DFT results

## CdHgS2 [P-4m2], on the lattice of CdHgSe2
GGA-PBEsol results
remark: doubtful
shear modulus (Hill average): 17.39 GPa
Young's modulus (Hill average): 43.84 GPa
elastic constant C11: 58.60 GPa
elastic constant C12: 10.22 GPa
elastic constant C13: 22.83 GPa
elastic constant C33: 45.40 GPa

## tetragonal Mn2NdSi2 [I4/mmm, #139], +2% uniaxial strain along [001]
r²SCAN results
density of states within about 0.2 eV of the Fermi level: 0.606 states/eV per atom
spin polarisation near the Fermi level: -28.14 %
largest spin moment on one atom: 2.672 μB
experimental value: unstrained Mn2NdSi2 (I4/mmm): ordered moment 2.83 μB (for Nd, 1.6 K, neutron diffraction)

## Pd4Se [P-421c], +0.5% uniaxial strain along [001]
GGA-PBEsol results
volume: 15.4 Å³ per atom

## hexagonal indium nitride [P63/mmc, #194]
GGA-PBEsol results
shear modulus (Hill average): 41.95 GPa
Young's modulus (Hill average): 116.1 GPa
energy relative to the wurtzite structure: 334.6 meV/atom
Poisson's ratio (Hill average): 0.383

## Mg2AsCl [R3m], +2.25% uniaxial strain along [0001]
GGA-PBE results
mean transverse strain: -0.288 %

## Pt2Cu3Al5 [P4/mmm], -1.5% biaxial strain in the (001) plane
revPBE results
density of states within about 0.2 eV of the Fermi level: 0.277 states/eV per atom

## La2Ge [P63/mmc]
GGA-PBE results
density of states within about 0.2 eV of the Fermi level: 1.415 states/eV per atom

## trigonal magnesium germanium nitride [P3m1, #156]
GGA-PBE results
volume: 12.3 Å³ per atom